Calculated properties

ZnCu2GeSTe3 (space group Cm), biaxial ε∥ = -1.2%, (001) plane; MACE-MPA-0 (machine-learned potential); volume: 25.6 Å³ per atom
ZnSn2Pb3S6 (space group C2/m); HSE; volume: 24.8 Å³ per atom
ZrHf2O (space group Cc), biaxial ε∥ = -0.5%, (001) plane; r²SCAN; volume: 17.3 Å³ per atom
lanthanum diselenide (LaSe2) (space group Pma2); r²SCAN; volume: 26.2 Å³ per atom
ZnTe (space group P6422), -1.2% biaxial strain in the (11-20) plane; GGA-PBEsol; volume: 24.8 Å³ per atom; vs lab value: unstrained ZnTe (F-43m): volume 28.22 Å³/atom (diffraction)
ZrRh3B (space group Pm-3m); MACE-MPA-0 (machine-learned potential); volume: 14.1 Å³ per atom
Zr2PtIr3Si4 (space group P-4m2); HISS+SOC; volume: 15.4 Å³ per atom
AlGaS2Se (space group Cmc21), +1.6% biaxial strain in the (010) plane; PET-OMat-S+D3(BJ) (machine-learned potential); volume: 20.9 Å³ per atom
LiAg2TaSe4 (space group P-42m); MS-B86bl; volume: 30.8 Å³ per atom
Ni9Fe2As (space group P4/mmm); MACE-MPA-0 (machine-learned potential); volume: 11.3 Å³ per atom
Bi3CdMg3Cs (space group Pmm2); r²SCAN; volume: 33.9 Å³ per atom
Co3Pd5 (space group P2/m); GGA-PBEsol (remark: not the ground state); volume: 13.2 Å³ per atom
Sb4GaN4As (space group I-4m2); MS0; volume: 17.9 Å³ per atom
Cd2PbSeTe2 (space group P3m1); GGA-PBEsol; volume: 35.3 Å³ per atom
Mn3TaZr2 (space group P4/mmm), +0.8% strain applied along the [001] axis; optPBE-vdW (remark: doubtful); volume: 15.7 Å³ per atom
Hg2Zn3Se5 (space group R3m); GGA-PBEsol; volume: 24.9 Å³ per atom